Simulation summary

## Pr2Br3Cl3 in P-6
HSE06 results
remark: 4f levels left out
computed least direct gap: 4.87 eV

## orthorhombic Cs2MgPd2Se4 in Fmmm, #69
HSEsol results
computed least direct gap: 1.81 eV
density: 5.09 g/cm³
energy above competing phases: 81 meV/atom

## Na2PdP2 in P21/c
HSE06 results
computed least direct gap: 1.33 eV

## Cu3Mo2Cl9 in Cm
r²SCAN results
computed least direct gap: 1.72 eV

## hexagonal AgF3 (silver trifluoride) in P6122, #178
r²SCAN results
computed least direct gap: 0.88 eV

## trigonal LuCoTeO6 in P312, #149
HSE06 results
computed least direct gap: 4.70 eV

## orthorhombic Na2CdO2 in Pbcn, #60
HSE06 results
computed least direct gap: 2.36 eV
density: 4.30 g/cm³
energy above competing phases: 12 meV/atom

## hexagonal InAlO3 in P63/mmc, #194
HSE06 results
computed least direct gap: 4.39 eV

## orthorhombic RbAc2CuSe4 in Cmcm, #63
r2SCAN+rVV10 results
computed least direct gap: 1.39 eV

## cubic ordered Cd0.75Zn0.25S in P-43m, #215
r2SCANh results
computed least direct gap: 2.35 eV
density: 4.65 g/cm³
energy above competing phases: 14 meV/atom

## tetragonal ordered Cs0.5K0.5AuS2 in P4/mnc, #128
HSE06 results
computed least direct gap: 2.52 eV

## kalsilite (KAlSiO4) in P63
r2SCAN0 results
computed least direct gap: 7.54 eV
density: 2.64 g/cm³
energy above competing phases: -54 meV/atom
experimental value: density = 2.61 g/cm³ (kalsilite)

## cubic dicalcium stannide
HSE06 results
computed least direct gap: 1.22 eV
experimental value: Ca2Sn (Pnma): band gap = 0.9 eV (298 K, from conductivity slope or optical absorption edge, not stated which)

## Rb2PdS2 in Immm
HSE06 results
computed least direct gap: 2.80 eV

## orthorhombic Zn3TaO3F5 in Pmm2, #25
HSE06 results
computed least direct gap: 5.18 eV

## tetragonal LaBiOS2
HSE06+D3 results
computed least direct gap: 1.18 eV
density: 6.51 g/cm³
energy above competing phases: 9 meV/atom
experimental value: band gap = 1.0 eV (tetragonal layered, CeOBiS2 type, powder, diffuse reflectance)

## NaNO3 in P63/m
r²SCAN results
computed least direct gap: 3.85 eV

## NaN3 in I4/mcm
HSE06 results
computed least direct gap: 4.95 eV

## Ca2CoO4 in P21/c
r2SCAN+U results
computed least direct gap: 1.03 eV

## monoclinic Li2YBiI6 in P21/m, #11
HSE06 results
computed least direct gap: 1.68 eV

## monoclinic RbCrHfF7 in Cm, #8
r2SCAN+U results
computed least direct gap: 2.50 eV

## rhombohedral Cs2NaLuCl6 in R-3m, #166
HSE06 results
computed least direct gap: 6.86 eV

## orthorhombic CsRbSe in Pnma, #62
r2SCAN+rVV10 results
computed least direct gap: 2.53 eV

## tetragonal NiMnAc2O6 in I4/m, #87
r2SCAN+U results
computed least direct gap: 2.32 eV

## Lu2NiHfO6 in P21/c
r2SCAN+U results
computed least direct gap: 4.17 eV

## monoclinic Sr3Be2O5 in P21/c, #14
HSE06 results
computed least direct gap: 5.43 eV
density: 4.27 g/cm³
energy above competing phases: -2 meV/atom

## triclinic Ba11Gd4O17 in P-1, #2
r²SCAN results
computed least direct gap: 3.12 eV

## K2O2 in Immm
HSE06 results
computed least direct gap: 4.13 eV

## spinel Lu2MgS4
HSE06 results
computed least direct gap: 2.86 eV

## triclinic TlCuCoWO6 in P1, #1
r2SCAN+U results
computed least direct gap: 0.98 eV

## monoclinic PbFe2O4·H2O in Cm, #8
r2SCAN+rVV10 results
computed least direct gap: 2.54 eV

## tetragonal RbTlF4 in P4/mmm, #123
HSE06 results
computed least direct gap: 5.41 eV
density: 4.68 g/cm³
energy above competing phases: 76 meV/atom
experimental value: RbTlF4 (Pca21): density = 5.77 g/cm³ (measured density)